First-principles data

[MACE-MPA-0+D3(BJ) (machine-learned potential)] wurtzite-stannite Cu2HgGeS4 in Pmn21: average volume per atom = 19.7 Å³ per atom; vs experiment: Cu2HgGeS4 (I-42m): volume = 19.84 Å³/atom (diffraction)
[LDA] UGeSe in I4/mmm: average volume per atom = 19.9 Å³ per atom; vs experiment: volume = 21.87 Å³/atom (diffraction)
[SevenNet-l3i5 (machine-learned potential)] barium strontium tin oxide Ba2SrSn2O7 in I4/mmm: average volume per atom = 15.7 Å³ per atom
[MACE-MPA-0 (machine-learned potential)] Ta4Mo3 in C2/m, +1% biaxial strain in the (001) plane: average volume per atom = 17.2 Å³ per atom